First-principles data

formula & space group & case & theory & volume [Å³/atom] & experiment \\
\hline
MgZn2In2O6 & No. 160 & under biaxial strain of +1% in the (11-20) plane & r2SCAN & 12.8 & - \\
Ta4W & No. 166 & - & EAM (force field) & 17.5 & - \\
PtS2 & Fd-3m & - & GFN1-xTB (tight binding) & 20.6 & PtS2 (P-3m1): volume 18.26 Å³/atom (diffraction) \\
ordered In0.75Al0.25Bi & No. 160 & - & PBEsol & 36.4 & - \\